Calculated properties

| crystal | space group | system | experimental value | theory | volume [Å³ per atom] |
|---|---|---|---|---|---|
| hexagonal TiZrSi | P-62m, no. 189 | - | - | r2SCAN | 17.6 |
| monoclinic C4Cl6 | C2/m, no. 12 | external pressure of 6 GPa | - | HSE06+D3 | 17.4 |
| orthorhombic SnZnCu2S4 | Ama2, no. 40 | +1.6% strain applied along the [100] axis | unstrained SnZnCu2S4 (I-4): volume = 20.02 Å³/atom (293 K, diffraction) | PBEsol | 19.6 |
| rhombohedral GeSi3C3 | R3m, no. 160 | external pressure of 5 GPa | - | r2SCAN | 11.8 |
| tetragonal NiPt6Co | P4/mmm, no. 123 | - | - | PET-OMat-S (machine-learned potential) | 14.6 |
| hexagonal NpF3 | P6_3/mmc, no. 194 | - | - | PBEsol | 13.0 |
| orthorhombic Ni14CoMn | Amm2, no. 38 | - | - | r2SCAN | 10.7 |
| tetragonal Pt3RuZr2Si4 | P-4m2, no. 115 | external pressure of 10 GPa | - | MS-PBEl | 15.2 |